First-principles data

PBE0 run on ordered GaP0.5As0.5 (space group Pmn2_1, No. 31) finished: computed band gap = 2.62 eV [lab value: GaP0.5As0.5 (alloy, F-43m): band gap 2.05 eV]
r2SCAN+D3(BJ) run on Ca2F6Sr (space group I4/mmm, No. 139), (001) plane strained biaxially by +1% finished: volume = 14.4 Å³/atom
DFT-PBE run on AsNb (space group I4_1md, No. 109) finished: volume = 17.7 Å³/atom [lab value: volume 17.39 Å³/atom (diffraction)]
GLLB-SC run on beta-I2Pt finished: computed smallest direct gap = 1.623 eV